Simulation summary

According to PET-MAD-S 1.6 (machine-learned potential), orthorhombic Hf3Ti2In (space group Cmmm) has an atomic volume of 20.3 A^3/atom. According to DFT (LDA), orthorhombic V2Ni (space group Fmmm) (remark: without LO-TO splitting) has a highest Γ-point phonon frequency of 296 cm^-1. At the HSE12s level, rhombohedral MgRh5 (space group R32) (biaxial ε∥ = -1.2%, (0001) plane) shows a calculated VBM–CBM gap of 0.00 eV. According to PET-OMat-S (machine-learned potential), tetragonal MgCu2SiSe4 (space group I-42m) has a polycrystalline shear modulus in the Voigt-Reuss-Hill approximation of 24.60 GPa, a Hill-averaged Young's modulus of 65.03 GPa, an elastic constant C11 of 84.38 GPa, an elastic constant C12 of 52.86 GPa, an elastic constant C13 of 49.21 GPa and an elastic constant C33 of 76.95 GPa. According to DFT (PBEsol), MgZrGa2 (space group P4/mmm) has a ΔHf of -0.48 eV per atom. At the hybrid DFT (HSE06) level, cubic Sr6SnO8 (space group Fm-3m) shows a calculated direct gap Eg,dir of 4.047 eV. According to DFT (r2SCAN), CaY2Zn2Au (space group I4mm) (remark: without LO-TO splitting) has a highest Γ-point phonon frequency of 200 cm^-1. At the DFT (PBEsol) level, AlB2-type magnesium diboride (space group P6/mmm) shows a mean density of states in a window of roughly ±0.4 eV centred on EF of 0.227 states/eV per atom, a free-carrier plasma energy averaged over all directions of 7.126 eV, an intraband plasma frequency ωp (E ∥ ab) of 7.272 eV, a Drude ħω_p (c-axis component) of 6.824 eV, a directionally averaged resistivity–mean free path product of 8.939 10⁻¹⁶ Ω m² and a bulk resistivity × MFP, basal plane of 8.293 10⁻¹⁶ Ω m². Experiment gives it a plasma energy of 6.3 eV (roughly, along c, from the spectral weight below 1.7 eV, at room temperature, by ellipsometry and reflectivity, on a single crystal) and a plasma energy of 6.3 eV (in the basal plane, 295 K, ellipsometry and reflectivity). According to hybrid DFT (HSE06), RbCO3 (space group R-3c) has an atomic volume of 20.8 A^3/atom. Experimentally, RbCO3 (P21/c) has a volume of 15.37 Å³/atom (diffraction). According to revTPSS, hexagonal NbW4VC6 (space group P-6m2) has a mean density of states in a window of roughly ±0.4 eV centred on EF of 0.430 states/eV per atom. At the HISS level, tetragonal ordered Mg0.25Hg0.25Zn0.5S (space group P-4m2) shows an atomic volume of 21.7 A^3/atom. According to SevenNet-0 (machine-learned potential), trigonal HfNb3Ga2N2 (space group P3m1) has an elastic constant C44 of 52.98 GPa, an isotropic Poisson ratio (VRH) of 0.378, a longitudinal wave velocity of the polycrystalline aggregate of 5.067 km s⁻¹, an isotropic aggregate VS of 2.245 km s⁻¹ and a Debye temperature ΘD from the average sound velocity of 307.2 K. According to DFT (r2SCAN), tetragonal CaPtGeSi2 (space group I4mm) has a theoretical density of 6.586 g/cm³, a mean NN distance of 2.568 angstrom, a unit-cell parameter a of 4.285 angstrom, a lattice parameter c of 9.993 angstrom and a Pt-site bond length averaged over the 5 nearest neighbours of 2.411 angstrom. At the DFT (PBEsol) level, cubic CaPdF6 (space group Fm-3m) (biaxial ε∥ = +3%, (111) plane) shows an atomic volume of 17.8 A^3/atom. Measurements on unstrained CaPdF6 (R-3) find a volume of 14.18 Å³/atom (diffraction). According to PBEsol+D3(BJ), orthorhombic PbCd4Se5 (space group Imm2) has an atomic volume of 29.8 A^3/atom. According to hybrid DFT (HSE06), tetragonal Ir2NiGa (space group P4/mmm) has an elastic constant C13 of 248.2 GPa, an elastic constant C33 of 330.5 GPa, an elastic constant C44 of 181.9 GPa, an isotropic Poisson ratio (VRH) of 0.329, a longitudinal wave velocity of the polycrystalline aggregate of 5.069 km s⁻¹ and an isotropic aggregate VS of 2.560 km s⁻¹.